{"formula": "Pb₂GeSSe₅", "sg": "P3m1", "case": "on the lattice of Sn2GeSSe5", "xc": "DFT-r2SCAN", "calculated Eg [eV]": 0.00}
{"formula": "WMoIrNi", "sg": "Pmmm", "xc": "DFT-PBEsol", "calculated Eg [eV]": 0.00}
{"formula": "Sn2Si3C3", "sg": "Pm", "xc": "DFT (LDA)", "calculated Eg [eV]": 0.00}
{"formula": "Mg₄InSn intermetallic", "sg": "P4/mmm", "xc": "DFT-r2SCAN", "calculated Eg [eV]": 0.00}
{"formula": "ordered Sn₀.₃₇₅Si₀.₃₇₅Ge₀.₂₅", "sg": "Cm", "xc": "r2SCAN+SOC", "calculated Eg [eV]": 0.00}
{"formula": "LiNbRhGa intermetallic", "sg": "F-43m", "xc": "MS1", "calculated Eg [eV]": 0.62}
{"formula": "calcium scandium antimonide CaScSb", "sg": "P4/nmm", "xc": "HSE12s", "calculated Eg [eV]": 0.00}
{"formula": "Be2CuInTe4", "sg": "I-42m", "case": "on the lattice of Be2CuGaTe4", "xc": "DD-r2SCANH", "calculated Eg [eV]": 1.61}
{"formula": "Sc₂PtAg intermetallic", "sg": "P4/mmm", "xc": "DFT-HSE06", "calculated Eg [eV]": 0.00}
{"formula": "silver aluminium sulfide", "sg": "Pna2₁", "xc": "mBJ", "calculated Eg [eV]": 3.26, "experimental value": "AgAlS2 (I-42d): band gap 3.13 eV (single crystal, room-temperature gap)"}
{"formula": "BaBeSbH", "sg": "P3m1", "case": "on the lattice of SrBeSbH", "xc": "DFT-HSE06", "calculated Eg [eV]": 1.89}
{"formula": "NaCl-type gallium nitride", "case": "-1% uniaxial strain along [001]", "xc": "rSCAN", "calculated Eg [eV]": 0.99, "experimental value": "unstrained GaN (2H, P63mc): band gap 3.39 eV (direct)"}
{"formula": "Al2PSb", "sg": "P3m1", "case": "+3% uniaxial strain along [11-20]", "xc": "WC", "remark": "doubtful: the gap is so narrow that the bands may be crossed or inverted", "calculated Eg [eV]": 0.11}
{"formula": "BaHBrCl", "sg": "Pm", "case": "at 2 GPa", "xc": "optB88-vdW", "calculated Eg [eV]": 5.20}
{"formula": "LiLaNCl", "sg": "R3m", "xc": "r2SCAN0", "calculated Eg [eV]": 4.20}
{"formula": "Sc2FeRuIn2", "sg": "Amm2", "case": "+3.6% uniaxial strain along [100], other dimensions held", "xc": "DFT-r2SCAN", "calculated Eg [eV]": 0.18}
{"formula": "CaTiN2", "sg": "P4/nmm", "xc": "DSH", "calculated Eg [eV]": 2.47}
{"formula": "Zr₃Ir₆FeCo₂ intermetallic", "sg": "C2/m", "xc": "DFT-HSE06", "remark": "not the ground state; doubtful: the cell isn't fully relaxed", "calculated Eg [eV]": 0.00}
{"formula": "Ca₄MgCdPd₄ intermetallic", "sg": "C2/m", "xc": "DFT-HSE06", "calculated Eg [eV]": 0.00}
{"formula": "cadmium tungsten nitride CdWN₂", "sg": "P6₃/mmc", "xc": "GAM", "calculated Eg [eV]": 0.00}
{"formula": "AgH₄WNS₄", "sg": "I-4", "xc": "rVV10", "calculated Eg [eV]": 1.57}
{"formula": "Y₂AuPd intermetallic", "sg": "Fm-3m", "xc": "DFT-r2SCAN", "calculated Eg [eV]": 0.00}
{"formula": "OsCu5", "sg": "Cmmm", "xc": "DFT-PBEsol", "calculated Eg [eV]": 0.00}
{"formula": "Pt5S3Se5Te2", "sg": "P3m1", "case": "-2% biaxial strain in the (0001) plane", "xc": "r2SCAN+D3(BJ)", "calculated Eg [eV]": 0.00}
{"formula": "LiGaSeS", "sg": "I212121", "case": "+1.5% biaxial strain in the (001) plane, other dimensions held", "xc": "HSEsol", "calculated Eg [eV]": 3.58}
{"formula": "Au2InAl3", "sg": "P-4m2", "xc": "DFT-PBEsol", "calculated Eg [eV]": 0.00}
{"formula": "RuRh₂ intermetallic", "sg": "P-3m1", "xc": "SCAN", "calculated Eg [eV]": 0.00}
{"formula": "Nb3Mo", "sg": "Fm-3m", "xc": "DFT-HSE06", "calculated Eg [eV]": 0.00}
{"formula": "LiBiSSe", "sg": "R3m", "xc": "SCAN+rVV10", "calculated Eg [eV]": 1.40}
{"formula": "Ga3AlP3Sb", "sg": "Amm2", "case": "on the lattice of Ga3AlAs3Sb", "xc": "DFT-HSE06", "calculated Eg [eV]": 0.93}
{"formula": "silver arsenide Ag₃As₁₁", "sg": "Cm", "case": "+1% biaxial strain in the (001) plane", "xc": "DFT-HSE06", "calculated Eg [eV]": 0.87}
{"formula": "cesium lithium aluminum fluoride Cs₂LiAlF₆", "sg": "P-3m1", "xc": "DFT-HSE06", "calculated Eg [eV]": 9.39}